Calculations on NiRuSi4 (R-3m) (at 3 GPa) with RPBE yield a density of states within about 0.2 eV of the Fermi energy of 0.343 states/eV per atom.

With GGA-PBEsol, we obtain for Mg2CuGeO4 (Cm) a density of states within about 0.2 eV of the Fermi energy of 0.296 states/eV per atom.

Calculations on Co7Mo3Nb2W (R3m) (+1.5% biaxial strain in the (11-20) plane) with MACE-MPA-0 (machine-learned potential) yield a cell volume per atom of 13 Å^3/atom.

With GGA-PBEsol, we obtain for Al4PAsSb2 (R3m) a density of 3.746 g/cm³, a nearest-neighbor distance averaged over all atoms of 2.499 Å, a unit-cell edge length a of 4.149 Å, a unit-cell parameter c of 40.80 Å and a ⟨d⟩ from the Al site to its 4 NNs of 2.547 Å.

With r²SCAN, we obtain for W3TaS8 (P-6m2) a density of states within about 0.4 eV of the Fermi energy of 0.165 states/eV per atom.

Calculations on a sheet of Mo2SSe3 (+3.2% uniaxial strain along a shortest lattice vector) with HSE06@PBE yield a theoretical electronic band gap of 2.0 eV.

With AM05, we obtain for VCl (Fm-3m) (remark: not the ground state) a maximum site-projected spin moment of 3.147 Bohr magnetons.

With GGA-PBEsol, we obtain for HfCaB4C4 (P4/m) a cell volume per atom of 9 Å^3/atom.

With GGA-PBE, we obtain for indium monobismuthide (P6_3/mmc) a density of states within about 0.2 eV of the Fermi energy of 0.642 states/eV per atom and a relative energy E_rel (reference: F-43m structure) of 76.10 meV/atom.

Calculations on TaNbP2 (Imm2) (+2.4% biaxial strain in the (010) plane) with SevenNet-0 (machine-learned potential) yield an E_strain of 13.32 meV/atom and an average in-plane normal stress (+ tensile, − compressive) of 5.271 GPa.

Calculations on PbSi3C2Ge2 (P3m1) with SCAN (remark: doubtful: it includes the strain energy of another functional's geometry) yield a heat of formation of 0.2 eV/atom.

Calculations on carborundum (P-6m2) (+1.2% biaxial strain in the (0001) plane) with HSE06@PBE yield a theoretical direct band gap of 2.536 eV. Experiment gives unstrained SiC (3C, F-43m) a smallest direct gap of 5.8 eV (X5v-X1c critical point transition, assigned with band calculation, reflectivity).

Calculations on aluminium nitride (Fm-3m) with r²SCAN yield a ν (Hill average) of 0.161, a longitudinal wave velocity of the polycrystalline aggregate of 12.06 km s⁻¹, a polycrystalline transverse sound velocity of 7.661 km s⁻¹ and a Debye temperature (elastic) of 1244 K. Experiment gives AlN (P63mc) a Poisson's ratio of 0.24 (ceramic, substrate material), a longitudinal speed of sound of 10.92 km/s (single crystal, average of measured single-crystal elastic constants) and a transverse speed of sound of 6280 m/s (ceramic). Experiment gives AlN (wurtzite, P63mc) a Debye temperature of 1150 K.

Calculations on InGaSb2 (P3m1) (-1.2% uniaxial strain along [11-20]) with DFT-LDA yield an E_strain of 0.927 meV/atom and a uniaxial normal stress (compression negative) of -0.835 GPa.

Calculations on CuYOS (Pmm2) (+0.8% biaxial strain in the (001) plane) with MACE-MPA-0 (machine-learned potential) yield a lowest zone-center optical phonon frequency (negative if imaginary) of 93.15 cm^-1.

With PBE0, we obtain for ZrSi3O8 (C2/m) a theoretical direct band gap of 5.654 eV.

Calculations on a sheet of PdTaNbS6 (+2% biaxial strain in its plane) with GGA-PBEsol yield a nearest-neighbor distance averaged over all atoms of 2.404 Å, a thickness excluding van der Waals radii of 3.580 Å, a shortest bond length from Nb to its first coordination sphere of 2.474 Å and a longest Nb bond length in the first coordination shell of 2.607 Å.

With HSE, we obtain for CSiO4 (F-43m) a theoretical direct band gap of 7.569 eV.

With GGA-PBEsol, we obtain for WSiC2 (P3m1) (remark: doubtful: it includes the strain energy of another functional's geometry) a heat of formation of 0.3 eV/atom.

With GGA-PBEsol, we obtain for InGaAl2Se6 (Pm) (+1.5% shear strain between [001] and [010]) an electron effective mass of 0.20 m_e.

With vdW-DF, we obtain for BiInLi2S4 (C2/m) a cell volume per atom of 22 Å^3/atom.

Calculations on PbIn2 (Fm-3m) (on the lattice of Mg2Pb) with GGA-PBEsol yield a nearest-neighbor distance averaged over all atoms of 2.956 Å and a ⟨d⟩ from the In site to its 4 NNs of 2.956 Å.

With SevenNet-0 (machine-learned potential), we obtain for Al2K2SO3 (R-3m) a lowest zone-center optical phonon frequency (negative if imaginary) of -171.8 cm^-1.

Calculations on AlCu2Mo (F-43m) with LAK yield a net spin moment of 0.6 μB/atom.

With GGA-PBE, we obtain for TiPdPt2Si4 (Pm) a density of 8.849 g/cm³, a nearest-neighbor distance averaged over all atoms of 2.471 Å, a unit-cell edge length a of 5.594 Å, a unit-cell parameter b of 3.525 Å, a unit-cell parameter c of 6.250 Å and an angle between the a and c axes of the conventional cell of 90.25 °.

With r²SCAN, we obtain for AlAuLu (F-43m) (remark: without LO-TO splitting) a highest Γ-point phonon frequency of 204 cm^-1.

With PET-MAD-S 1.6 (machine-learned potential), we obtain for MoSiC2 (P3m1) a heat of formation of 0.1 eV/atom.

With PBE+U, we obtain for V4Pd2O9F2 (C2/m) a maximum site-projected spin moment of 1.400 Bohr magnetons.

Calculations on NdS (Fm-3m) with LDA (VWN) yield a density of states within about 0.2 eV of the Fermi energy of 5.806 states/eV per atom, a mean Fermi velocity ⟨v_F⟩ of 0.483 10⁵ m/s, a spin polarization ratio near the Fermi energy of 95.15 % and a maximum site-projected spin moment of 3.425 Bohr magnetons.

With HSE06@PBE, we obtain for KI (Cmcm) (on the lattice of TlI) a theoretical direct band gap of 4.687 eV. Measurements on unstrained KI (Fm-3m) find a band gap of 6.3 eV (direct).

With GGA-PBE, we obtain for PtCo4Si10 (C2/m) a heat of formation of -0.5 eV/atom.

Calculations on an atomically thin sheet of Sn3S5Se with optB88-vdW (remark: doubtful) yield a VBM depth below vacuum of 6.6 eV.